Simulation summary

With AM05, we obtain for Cs₂Hg₃S₄ (Ibam, no. 72) a calculated bandgap of 1.9 eV. As measured, it has a band gap of 2.81 eV (direct).

With LAK, we obtain for cubic caesium lead chloride a rigidity modulus μ of the isotropic aggregate of 9.63 GPa, a polycrystalline elastic modulus E of 25.7 GPa, a ν (polycrystalline) of 0.333, an elastic modulus C11 of 58.6 GPa, an elastic modulus C12 of 9.2 GPa and an elastic modulus C13 of 9.2 GPa. Experimentally, CsPbCl3 (Pm-3m) has a shear modulus of 5.67 GPa (cubic perovskite, single crystal, 323 K, isotropic Hill average from single-crystal elastic constants, ultrasonic pulse) and a Poisson's ratio of 0.373 (cubic perovskite, 323 K, Hill average of single-crystal constants, pulse ultrasonic elastic constants).

With rev-vdW-DF2, we obtain for body-centered tetragonal indium metal an elastic modulus C33 of 43.2 GPa, an elastic modulus C44 of 4.4 GPa and an elastic modulus C66 of 4.8 GPa. Experiment gives it a C33 of 44.6 GPa (tetragonal, In type), a C44 of 6.55 GPa (single crystal, 293 K) and a C66 of 12 GPa (tetragonal, In type).

Calculations on Sc5Pb3 (P63/mcm) (on the r2SCAN structure) with RPA yield an E_f of -0.6 eV/atom. Measurements on Sc5Pb3 (P63/mcm) find a formation enthalpy of -490 kJ/mol (give or take 0.03, by direct synthesis calorimetry).

With PET-MAD (a learned potential that was trained on r2SCAN), at its own relaxed structure and not DFT's, we obtain for alpha-beryllium dihydride (Ibam, no. 72) an E_f of -0.1 eV/atom. As measured, BeH2 (phase not stated) has a formation enthalpy of -4.6 kcal/mol (298.15 K).

With r2SCANh, we obtain for cryolite (sodium aluminum hexafluoride) an E_f of -3.4 eV/atom. As measured, it has a formation enthalpy of -3309.5 kJ/mol (cryolite, 298 K).

Calculations on cuprous azide (I4₁/a, no. 88) with BEEF-vdW yield a cell volume per atom of 19 Å³ per atom.

Calculations on ZnAs2 (P21/c) (on the r2SCAN structure) with B3LYP yield a calculated E_g (direct) of 1.27 eV. Measurements on it find a band gap of 1.05 eV (monoclinic, exciton optical spectroscopy).

Calculations on BaHgS2 (Pmc21) with LDA yield a lattice constant a of 4.151 Å, a lattice constant b of 14.031 Å and a cell parameter along the c axis of 7.178 Å. In experiments on it, a = 4.217, b = 14.409, c = 7.335 Å (296 K, diffraction, on the paper's own axes).

Calculations on NdTe2 (P4/nmm) with r2SCAN+D4 yield an E_f of -1.5 eV/atom.

With LDA, we obtain for pyrite-type osmium(IV) sulfide a cell volume per atom of 14 Å³ per atom. In experiments on it, the volume is 14.79 Å³/atom (diffraction).

Calculations on InSb₂Se₄Br (C2/m, no. 12) with PBE0 yield an E_f of -0.5 eV/atom.